First-principles data

Q: What does GW (G0W0@PBE) give for AlN (Fm-3m)?
A: The computed band gap is 6.06 eV.
Measurements on AlN (phase not stated) find a band gap of 6.28 eV (5 K, direct, optical absorption).

Q: What does TPSS give for orthorhombic Nb2Ti2CN3 (Cmmm, orthorhombic) (uniaxial strain ε = -0.75% along [001])?
A: The computed band gap is 0.00 eV.

Task: estimate the LDA result for monoclinic Pt2NiCu3 (Cm, monoclinic) (ε_biax = -3% in the (001) plane).
Answer: computed band gap 0.00 eV

Task: estimate the LDA result for trigonal Y3GaN4 (P3m1, trigonal).
Answer: computed band gap 0.91 eV

Q: What does LDA give for rhombohedral Li2Co3F8 (R-3m, rhombohedral)?
A: The computed band gap is 0.00 eV.

Q: What does GW (G0W0@PBE) give for rock salt KCl?
A: The computed band gap is 8.28 eV.
Measurements on KCl (Fm-3m) find a band gap of 8.5 eV (rock-salt, approximate).

Q: What does r2SCAN give for trigonal Ti3SiGe4 (P3m1, trigonal)?
A: The computed band gap is 0.23 eV.

Q: What does PBEsol give for CdBe4SSe4 (Imm2)?
A: The computed band gap is 2.22 eV.

Q: What does r2SCAN give for hexagonal Sr5Bi3 (P63/mcm, hexagonal) (uniaxial strain ε = +2.25% along [1-100])?
A: The computed band gap is 0.00 eV.

Q: What does r2SCAN give for Mo2Se3Te (P3m1) (+0.75% biaxial strain in the (0001) plane)?
A: The computed band gap is 0.66 eV.
As measured, Mo2Se3Te (alloy, P63/mmc) has an optical gap of 1.42 eV (1 layer, photoluminescence peak).

Task: estimate the PBEsol result for cubic AuCd (Pm-3m, cubic) (lattice parameters set to AuZn values).
Answer: computed band gap 0.00 eV

Q: What does GW (G0W0@PBE) give for zinc blende InP (F-43m, cubic) (ε_biax = +1.2% in the (110) plane)?
A: The computed band gap is 0.76 eV.
Measurements on unstrained InP (sphalerite, F-43m) find a band gap of 1.35 eV (at Γ).

Q: What does GW (G0W0@PBEsol) give for anatase (TiO2) (uniaxial strain ε = +2% along [110])?
A: The computed band gap is 3.62 eV.
Experimentally, unstrained TiO2 (anatase, I41/amd) has a band gap of 3.2 eV.

Q: What does PBEsol give for rhombohedral HfNb6N7 (R-3m, rhombohedral)?
A: The computed band gap is 0.00 eV.

Task: estimate the WC result for tetragonal ScGaB2N4 (P-42m, tetragonal).
Answer: computed band gap 2.24 eV

Task: estimate the PBEsol result for Mg5Hg (P2/m).
Answer: computed band gap 0.00 eV

Task: estimate the WC result for Cs2PdI6 (I4/mmm) (-1% biaxial strain in the (001) plane).
Answer: computed band gap 0.00 eV

Q: What does GW (G0W0@LDA) give for rock salt AgCl (starting from the halite prototype)?
A: The computed band gap is 2.37 eV.
In the lab, it shows a band gap of 3.2 eV (rock-salt, 300 K, indirect).

Q: What does r2SCAN+SOC give for zinc-blende GaSb (F-43m) (on the lattice of GaBi)?
A: The computed band gap is 0.00 eV.
Experimentally, unstrained GaSb (zinc blende, F-43m) has a band gap of 0.81 eV (0 K, temperature-dependent photoluminescence).

Q: What does HSE06@PBE give for Al2S3 (C2/m)?
A: The computed band gap is 2.66 eV.
Experiment gives Al2S3 (wurtzite) a band gap of 4.1 eV (298 K).

Q: What does GW (G0W0@PBE) give for cubic SrZrO3 (Pm-3m, cubic) (at a pressure of 5 GPa)?
A: The computed band gap is 4.97 eV.

Q: What does r2SCAN0 give for monoclinic Ga3As2Sb (Pm, monoclinic) (lattice parameters set to Al3As2Sb values) (remark: doubtful: the step to a band edge, which was taken from another method's bands, may not hold here)?
A: The computed band gap is 0.00 eV.

Task: estimate the BLYP result for karrooite (MgTi2O5) (Cmcm).
Answer: computed band gap 2.74 eV
Experiment gives MgTi2O5 (Cmcm) a band gap of 3.4 eV (pseudobrookite).

Task: estimate the mBJ result for MgCdPb2O4 (Pm).
Answer: computed band gap 2.86 eV

Q: What does LDA give for tetragonal Sr2TiSnO6 (P4mm, tetragonal)?
A: The computed band gap is 3.07 eV.

Task: estimate the LDA result for hexagonal Li8TiO6 (P63cm, hexagonal) (lattice parameters set to Li8SiO6 values).
Answer: computed band gap 4.22 eV

Q: What does PBE0@PBE give for rhombohedral ZnHfO3 (R3c, rhombohedral)?
A: The computed band gap is 5.90 eV.

Task: estimate the PBE0 result for orthorhombic SrCaAsBr (Pmm2, orthorhombic) (lattice parameters set to SrCaAsI values).
Answer: computed band gap 1.92 eV

Task: estimate the LDA result for tetragonal Cu3Ni5 (I4/mmm, tetragonal).
Answer: computed band gap 0.00 eV

Task: estimate the HSE03 result for trigonal Ga5AlN4As2 (P3m1, trigonal) ([0001]–[1-100] shear strain: +2.25%).
Answer: computed band gap 0.00 eV

Q: What does HSEsol give for tetragonal SnO2 (P42/nmc, tetragonal)?
A: The computed band gap is 2.31 eV.
When SnO2 (rutile, P42/mnm) is measured, the band gap is 3.8 eV (powder, UV-vis-NIR diffuse reflectance).

Q: What does PBEsol give for galena (PbS) (+1.5% axial strain along [001] at fixed cross-section)?
A: The computed band gap is 0.26 eV.
When unstrained PbS (Fm-3m) is measured, the band gap is 0.4 eV (bulk).